First-principles data

Formula, Space group, System, Theory, Remark, Cell volume per atom [Å³/atom], observed
As2S2Se, R3m, +1% biaxial strain in the (0001) plane, rev-vdW-DF2, -, 21.5, -
MnIrCoSn, F-43m, +1% uniaxial strain parallel to [110], PBEsol, -, 14.3, -
Nb2V3N5, P-6m2, -, r2SCAN, -, 9.5, -
Zn2SnSiO6, R3, -, vdW-DF, -, 10.7, -
HgP2, P63/mmc, -, rev-vdW-DF2, -, 22.7, -
Er2Pt2In, P4/mbm, -, SevenNet-0 (machine-learned potential), -, 21.9, -
RbKH2S2O6, P1, -1.5% uniaxial strain parallel to [001], HSE06, -, 14.9, -
C20H17ClN2O4, P1, -, rVV10, -, 9.7, "volume 10.29 Å³/atom (296 K, diffraction)"
Ga5AlP3As3, P3m1, -, PET-OMAD-S (machine-learned potential), -, 21.4, -
Cu6Sn, R-3m, -, LDA, -, 12.5, -
NpPd2Si2, I4/mmm, +1.2% biaxial strain parallel to (110), PBEsol, not the ground state, 16.6, -
La6GeTe3S2, C2/m, -1.2% uniaxial strain parallel to [010], HSE06, -, 30.2, -
VP, I41md, -, r2SCAN, -, 13.2, VP (P63/mmc): volume 13.62 Å³/atom (diffraction)
Cu6S3Se2Te, R3m, -, MACE-MPA-0 (machine-learned potential), -, 20.1, -
C4H14Br2CoN2O6, P21/c, -, PET-OMat-S (machine-learned potential), -, 11.6, -
Pb3Au2Hg2Sb4, P-3m1, -, PET-OMAD-S (machine-learned potential), -, 27.3, -
Sc3AsS3, Cm, -, r2SCAN, -, 28.9, -
MoO3, P63, -, PBEsol, -, 12.1, MoO3 (Pnma): volume 12.69 Å³/atom (diffraction)
Ga4Al4Se7S, P3m1, at 4.5 gigapascals, r2SCAN+D3(BJ), -, 21.9, -
Mn3GaVSe8, R3m, -, PET-OMat-S (machine-learned potential), -, 20.2, -
FeS, P-6m2, -, PBEsol, not the ground state, 12.7, "FeS (P-62c): volume 15.08 Å³/atom (294 K, diffraction)"
TiTaAl6, C2/m, -, PET-OMat-S (machine-learned potential), -, 15.9, -
PdFe15, Pm-3m, -, PBEsol, -, 11.4, -
zincblende TiN, -, -, MACE-MPA-0 (machine-learned potential), -, 11.8, TiN (Fm-3m): volume 9.49 Å³/atom (diffraction)